Q: What does r²SCAN+rVV10 give for RbCuF4 in Cmcm?
A: The maximum magnetic moment on an individual atom is 1.09 Bohr magnetons, the magnetization is 0.00 T and the energy by which FM order is favored over the best competing order is -187 meV per magnetic atom.

Task: estimate the r2SCAN meta-GGA result for PRhSe in #31.
Answer: calculated energy gap 0.1 eV

Task: estimate the HSEsol result for As2Cs2Pd in #63.
Answer: calculated smallest valence-to-conduction band separation at the same k-point 1.85 eV, calculated density 5.25 g/cc and formation energy with respect to competing phases -104 meV atom⁻¹

Task: estimate the r²SCAN+rVV10 result for F3Ta in #2.
Answer: ΔHf -2.8 eV per atom

As measured, ILaS (orthorhombic, Pbca) has a density of 5.18 g/cm³ (X-ray density).
Q: What does r²SCAN+rVV10 give for ILaS in #14?
A: The calculated density is 5.19 g/cc, the formation energy with respect to competing phases is -17 meV atom⁻¹ and the atomization energy per atom is 5.14 eV per atom.

Task: estimate the r2SCAN meta-GGA result for Co2Mn3NiO8 in #12.
Answer: average volume per atom 10 Å^3/atom

Task: estimate the r2SCAN meta-GGA result for CuMn6Ru2 in #139.
Answer: calculated density 8.07 g/cc, atomization energy per atom 4.10 eV per atom and DOS at the Fermi level 0.69 per eV per atom

Q: What does r²SCAN+rVV10 give for Bi2O7Se2Th3 in #129?
A: The ΔHf is -3.0 eV per atom.

Task: estimate the the Hubbard-I limit (on PBEsol, with multiplets scaled to measurement) result for Sm3Hg5 in Cmcm.
Answer: energy of the unoccupied 4f level above the Fermi level 0.54 eV and Hubbard-I lanthanide valency 3

Task: estimate the r²SCAN+rVV10 result for P in #141.
Answer: magnetic moment 0.0 μB per atom

Task: estimate the diffusion Monte Carlo on cohesion (with LDA's fixed nodes) result for B40Be9 in #1.
Answer: E_coh (DMC) 5.55 eV per atom

Task: estimate the r2SCAN meta-GGA result for Fe3GaIr4 in #164.
Answer: calculated density 15.47 g/cc, formation energy with respect to competing phases 11 meV atom⁻¹, atomization energy per atom 5.93 eV per atom and DOS at the Fermi level 0.27 per eV per atom

Q: What does r2SCAN meta-GGA give for NiTe3 in P-3m1 (no spin)?
A: The average volume per atom is 25 Å^3/atom.

Task: estimate the r2SCAN meta-GGA result for BaBiPbRh2 in #107.
Answer: maximum magnetic moment on an individual atom 0.29 Bohr magnetons, magnetization 0.06 T, Fermi-level spin polarization magnitude 31 % and energy by which FM order is favored over the best competing order 0.0 meV per magnetic atom

Task: estimate the HSE06+D3 result for Cl2Hg3Se2 in #199.
Answer: magnetic moment 0.0 μB per atom

Q: What does r²SCANh give for B2BaO6Zr in #148?
A: The ΔHf is -3.2 eV per atom.